When Rh2In2Sn (P-3m1) is calculated with BLYP (remark: without LO-TO splitting), the highest-frequency Γ mode without LO–TO splitting is 159 cm-1. We ran SevenNet-l3i5+D3(BJ) (machine-learned potential) on Ca$_{2}$CdTeO$_{6}$ (#146) (remark: without LO-TO splitting) and found that its highest-frequency Γ mode without LO–TO splitting is 678 cm-1. We ran r2SCAN meta-GGA on Ag$_{3}$BiTe$_{4}$ (#121) (remark: without LO-TO splitting) and found that its highest-frequency Γ mode without LO–TO splitting is 139 cm-1. We ran r2SCAN meta-GGA on CsLuSeTe (#160) (remark: without LO-TO splitting) and found that its highest-frequency Γ mode without LO–TO splitting is 160 cm-1. We ran r2SCAN meta-GGA on CaCu4As2 (R-3m) (+6.75% shear strain between [0001] and [1-100]) (remark: without LO-TO splitting) and found that its highest-frequency Γ mode without LO–TO splitting is 233 cm-1. We ran r2SCAN meta-GGA on Hf$_{2}$Mo$_{2}$CN$_{2}$ (#44) (on the lattice of Hf2Nb2CN2) (remark: without LO-TO splitting) and found that its highest-frequency Γ mode without LO–TO splitting is 589 cm-1. We ran DFT (PBEsol) on Ir$_{2}$Ni (#164) (+2% uniaxial strain along [11-20], other dimensions held) (remark: without LO-TO splitting) and found that its highest-frequency Γ mode without LO–TO splitting is 259 cm-1. We ran PET-OMat-S (machine-learned potential) on CaAu$_{2}$SiSTe$_{3}$ (#8) (remark: without LO-TO splitting) and found that its highest-frequency Γ mode without LO–TO splitting is 446 cm-1. When Sn$_{2}$Ge$_{2}$SSe$_{2}$Te (#25) is calculated with DFT (PBEsol) (remark: without LO-TO splitting), the highest-frequency Γ mode without LO–TO splitting is 200 cm-1. We ran DFT (PBEsol) on YSc$_{2}$AlN$_{4}$ (#166) (+1.6% biaxial strain in the (10-10) plane, other dimensions held) (remark: without LO-TO splitting) and found that its highest-frequency Γ mode without LO–TO splitting is 643 cm-1. We ran PET-MAD-S 1.6 (machine-learned potential) on V$_{5}$W$_{4}$ (#164) (remark: without LO-TO splitting) and found that its highest-frequency Γ mode without LO–TO splitting is 261 cm-1. We ran HSE06 hybrid DFT on In3AlAsSb3 (Amm2) (remark: without LO-TO splitting) and found that its highest-frequency Γ mode without LO–TO splitting is 318 cm-1. We ran r2SCAN+D3(BJ) on 1T-SnSe2 (P-3m1) (+3% shear strain between [11-20] and [1-100]) (remark: without LO-TO splitting) and found that its highest-frequency Γ mode without LO–TO splitting is 251 cm-1. We ran HSE06 hybrid DFT on FeCo$_{2}$Pb (#225) (remark: without LO-TO splitting) and found that its highest-frequency Γ mode without LO–TO splitting is 189 cm-1. When Rb$_{3}$InH$_{6}$ (#225) is calculated with PET-OMat-S (machine-learned potential) (remark: without LO-TO splitting), the highest-frequency Γ mode without LO–TO splitting is 1415 cm-1. We ran r2SCAN meta-GGA on K2CaCdSb2 (P-4m2) (-1.2% uniaxial strain along [100]) (remark: without LO-TO splitting) and found that its highest-frequency Γ mode without LO–TO splitting is 211 cm-1. When Mg2Cd5STe6 (R3m) is calculated with r2SCAN meta-GGA (remark: without LO-TO splitting), the highest-frequency Γ mode without LO–TO splitting is 361 cm-1. When FePdCu$_{2}$ (#99) (+2% uniaxial strain along [100], other dimensions held) is calculated with MACE-MPA-0 (machine-learned potential) (remark: without LO-TO splitting), the highest-frequency Γ mode without LO–TO splitting is 219 cm-1. When HfZrS$_{3}$Se (#6) (+2% uniaxial strain along [001]) is calculated with r2SCAN+D3(BJ) (remark: without LO-TO splitting), the highest-frequency Γ mode without LO–TO splitting is 317 cm-1. We ran GFN1-xTB (tight binding) on 3R-WS2 (R3m) (+1.2% shear strain between [11-20] and [1-100]) (remark: without LO-TO splitting) and found that its highest-frequency Γ mode without LO–TO splitting is 445 cm-1. Experiment gives unstrained WS2 (P63/mmc) a highest zone-centre phonon of 438.3 cm⁻¹ (powder, 300 K, infrared reflectance). We ran r2SCAN meta-GGA on ZrRu$_{2}$Si (#225) (remark: without LO-TO splitting) and found that its highest-frequency Γ mode without LO–TO splitting is 261 cm-1. We ran DFT (PBEsol) on In$_{2}$AlAs$_{2}$Sb (#119) (at 6 GPa) (remark: without LO-TO splitting) and found that its highest-frequency Γ mode without LO–TO splitting is 364 cm-1. When Y6InBiO2 (Fm-3m) (+1% uniaxial strain along [110], other dimensions held) is calculated with r2SCAN meta-GGA (remark: without LO-TO splitting), the highest-frequency Γ mode without LO–TO splitting is 355 cm-1. When Mo2RuNi (I4/mmm) is calculated with DFT (PBEsol) (remark: without LO-TO splitting), the highest-frequency Γ mode without LO–TO splitting is 244 cm-1.